crystal; space group; case; observed; method; remark; result
ordered Sn0.0625Si0.4375Ge0.5; P-4m2; [001], [100] shear strain component = +4.5%; -; DFT-PBEsol; -; "strain energy 8.758 meV atom⁻¹; shear stress component 2.801 GPa"
CuO; P63mc; -; -; DFT-r2SCAN; -; "average DOS within approximately ±0.2 eV of the Fermi level 1.104 states/eV per atom; avg. Fermi velocity vF 2.338 10⁵ m/s"
fcc Ru; -; -; Ru (hcp, P63/mmc): bulk modulus = 320.8 GPa; SevenNet-0 (machine-learned potential); -; bulk modulus B 273 GPa
B1 CGe; -; -; -; SevenNet-0 (machine-learned potential); -; mean atomic volume 10 Å³ per atom
W2SSe3; C2/m; +4.5% shear strain between [010] and [100]; -; rev-vdW-DF2; -; "mh* (harmonic average over directions) 0.882 m_e; strain energy 2.262 meV atom⁻¹; shear stress component 0.758 GPa"
HfO6SnSr2; P4/mmm; -; -; DFT-PBE; -; ΔHf -2.8 eV per atom
MoNb; Cmmm; P = 8 GPa; -; DFT-PBEsol; without LO-TO splitting; highest-frequency Γ mode without LO–TO splitting 271 1/cm
rocksalt NTi; Fm-3m; under uniaxial strain of +2% in the [001] direction, other dimensions fixed; -; DFT (LDA); -; "DOS at EF 0.403 states/eV per atom; avg. Fermi velocity vF 7.391 10⁵ m/s; strain energy 7.562 meV atom⁻¹; applied uniaxial stress (σ > 0 for tension) 12.43 GPa"
GePdPtSi; Pmc2_1; -; -; LAK; doubtful: it includes the strain energy of another functional's geometry; ΔHf -0.4 eV per atom
ordered Zn0.5Hg0.5S0.5Te0.5; P4/mmm; -; -; DFT-PBEsol; -; "single-crystal elastic constant C13 49.81 GPa; single-crystal elastic constant C33 126.7 GPa; single-crystal elastic constant C44 24.82 GPa"
MnFe2PtGe2; P3m1; -; -; MACE-MPA-0 (machine-learned potential); -; mean atomic volume 14 Å³ per atom
In6SbAs2P3; P31m; -1% biaxial strain in the (0001) plane; -; GFN1-xTB (tight binding); -; wavenumber of the lowest-lying optical phonon at the Brillouin zone centre (negative if imaginary) 19.76 1/cm
In3N7Sc3Y; I4mm; -; -; DFT-PBE; -; mean atomic volume 13 Å³ per atom
ordered Mg0.75Cd0.25O; Pm-3m; -; -; DFT (LDA); -; theoretical lowest direct band-gap energy E_dir 3.393 eV
ordered Ge0.5Si0.5O2; Pc; -; -; CHGNet 0.3.0+D3(BJ) (machine-learned potential); -; mean atomic volume 14 Å³ per atom
ordered InP0.6Sb0.4; Cm; (001)-plane biaxial strain: +3.6%, cell clamped out of plane; -; DFT-PBEsol; -; "strain energy 26.91 meV atom⁻¹; average in-plane stress (σxx + σyy)/2 (tensile > 0) 3.852 GPa"
ordered HfPtSe1.5S2.5; -; 2D sheet, biaxial in-plane strain ε = +1.5%; -; DFT-PBEsol; -; "mh* (harmonic average over directions) 0.973 m_e; strain energy 3.800 meV atom⁻¹; mean in-plane stress (σxx + σyy)/2 (negative in compression) 1.155 N/m"
GePdPt3Si3; Pm; (001)-plane biaxial strain: +1.6%, cell clamped out of plane; -; RPBE; -; average DOS within approximately ±0.2 eV of the Fermi level 0.266 states/eV per atom
zincblende InN; -; P = 3 GPa; InN (zincblende, F-43m) at ambient pressure: band gap = 0.61 eV (direct); B3LYP; -; theoretical bandgap energy 0.9 eV
fluorite-type CoSi2; -; +1.6% (001) biaxial strain; unstrained CoSi2 (cubic, Fm-3m): density = 4.95 g/cm³; DFT-PBEsol; -; "mass per unit volume 5.029 g cm⁻³; mean nearest-neighbour distance 2.312 Å; shortest Co–neighbor distance in the first coordination shell 2.312 Å; maximum first-shell bond length around cobalt 2.312 Å; out-of-plane strain ε⊥ for the (001) orientation -1.797 %"
KO6ScSn2; Amm2; -; -; DFT-r2SCAN; -; mh* (harmonic average over directions) 1.582 m_e
SSeZr; P3m1; -; SSeZr (P-3m1): band gap = 1.46 eV (single crystal, n-type, approximate); HSE06+D3(BJ); -; theoretical bandgap energy 1.1 eV
Bi; Im-3m; -; Bi (R-3m): volume = 35.38 Å³/atom (diffraction); DFT-PBEsol; -; mean atomic volume 30 Å³ per atom
Co3Cu3Sn2; Amm2; -; -; RPBE; doubtful: it includes the strain energy of another functional's geometry; ΔHf 0.2 eV per atom